Computed values

| Compound | Symmetry | Case | Theory | Atomic volume [Å³ per atom] | measured |
|---|---|---|---|---|---|
| orthorhombic PbSc$_2$Se$_4$ | #62 | - | r²SCAN+rVV10 | 24.4 | - |
| orthorhombic Ca$_7$CuPt$_{24}$O$_{48}$ | #65 | - | DFT (r2SCAN) | 11.8 | - |
| As₇C₈MnTi₁₆ | P-6m2, No. 187 | - | DFT (PBEsol) | 12.9 | - |
| trigonal Pt$_2$Ga$_3$ | #164 | - | DFT (r2SCAN) | 16.4 | volume 15.95 Å³/atom (diffraction) |
| YNiPb | P63mc | - | DFT (r2SCAN) | 21.5 | - |
| triclinic La$_{16}$Ir$_{16}$Si$_8$S | #1 | spin-restricted | DFT (r2SCAN) | 21.7 | - |
| fergusonite PrNbO$_4$ | - | - | DFT (r2SCAN) | 13.7 | - |
| MgS | F-43m | - | hybrid DFT (HSE06) | 22.7 | MgS (Fm-3m): volume 17.61 Å³/atom (diffraction) |
| monoclinic Ag$_2$CdSiS$_4$ | #7 | - | r²SCAN+rVV10 | 21.9 | - |
| triclinic Lu$_2$ZrO$_5$ | #1 | - | DFT (r2SCAN) | 13.0 | - |
| monoclinic Sc$_2$Zr | #12 | - | r²SCAN+rVV10 | 24.0 | - |
| tetragonal LaAuAl$_3$ | #107 | - | DFT (r2SCAN) | 20.9 | - |
| orthorhombic TaWB | #46 | - | DFT (r2SCAN) | 12.9 | - |
| tetragonal CdGeN$_2$ | #122 | - | DFT (r2SCAN) | 13.1 | - |
| triclinic RbSbF$_5$ | #1 | - | r²SCAN+rVV10 | 17.1 | - |
| monoclinic Tl$_2$O$_3$ | #11 | - | DFT (r2SCAN) | 13.8 | Tl2O3 (Ia-3): volume 14.65 Å³/atom (diffraction) |
| monoclinic YP$_5$ | #11 | - | DFT (r2SCAN) | 20.5 | - |
| M'-YTaO$_4$ | #13 | - | r²SCAN+rVV10 | 12.2 | volume 12.22 Å³/atom (diffraction) |
| orthorhombic Ca$_7$Pt$_{24}$GeO$_{48}$ | #65 | - | DFT (PBEsol) | 11.8 | - |
| rhombohedral Y$_2$C | #166 | - | vdW-DF3-opt2 | 22.4 | volume 22.71 Å³/atom (diffraction) |
| In7TiV8O32 | C2/m | - | hybrid DFT (HSE06) | 13.5 | - |
| chalcopyrite BeSnP$_2$ | - | - | r²SCAN+rVV10 | 19.7 | - |
| triclinic NaClO$_4$·2H$_2$O | #2 | - | r²SCAN+rVV10 | 10.7 | - |
| orthorhombic MgInBr$_3$ | #62 | - | r²SCAN+rVV10 | 28.1 | volume 28.69 Å³/atom (diffraction) |